Calculations on GdV3O6 [C2/m] with r2SCAN meta-GGA yield a magnetization M of 0.0 μB/atom.
Calculations on In3GaO6 [Pnma] with r2SCAN meta-GGA yield a magnetization M of 0.0 μB/atom.
Calculations on the (10-12) face of LiPtBi [P63/mmc] with r2SCAN+rVV10 yield a surface energy per unit area of 0.7 J m⁻².
With r2SCAN meta-GGA, we obtain for HfZrNi2 [Pmma] an enthalpy of formation of -0.5 eV per atom.
Calculations on Mo2Re3O2N8H5 [Cm] with r2SCAN+rVV10 yield a mean atomic volume of 9 Å^3/atom.
With HSE06 hybrid DFT, we obtain for stishovite (SiO2) [P42/mnm] a computed band gap of 7.7 eV. As measured, SiO2 (P42/mnm) has an optical gap of 8.75 eV (single crystal, 290 K, optical absorption threshold).
With r2SCAN meta-GGA, we obtain for the (20-1) face of Bi5Ti2Ta15Nb2O54 [P1] a surface energy per unit area of 0.9 J m⁻².
With r2SCAN+rVV10, we obtain for In2Se3 [C2] a density of 5.96 g/cm^3 and a cohesive energy per atom of 3.35 eV per atom. Measurements on In2Se3 (orthorhombic) find a density of 5.67 g/cm³. Measurements on In2Se3 (phase not stated) find a cohesive energy of 3.05 eV per atom (heats of formation).
Calculations on UN [R-3m] with r2SCAN+rVV10 yield a density of 14.31 g/cm^3, an energy relative to the most stable decomposition products of -120 meV/atom, a cohesive energy per atom of 6.95 eV per atom and a total DOS at the Fermi energy of 0.63 per eV per atom. Experiment gives UN (cubic, Fm-3m) a cohesive energy of 6.68 eV per atom (atomization enthalpy at 298 K, thermochemical cycle). Experiment gives UN (fcc, Fm-3m) a density of 14.4 g/cm³.
Calculations on Mn3PdO8·4H2O [P-1] with r2SCAN+rVV10 yield a shear modulus G of 25 GPa and a Young's modulus (Y) of 61 GPa.
With HSE06, of the electrons alone, at long wavelengths, we obtain for SrCa2WO6 [R3] a refractive index anisotropy (Δn) of 0.028 and a refractive index of 1.914.
Calculations on CsRbC2O4 [P21/c] with r2SCAN+rVV10 yield an enthalpy of formation of -1.7 eV per atom.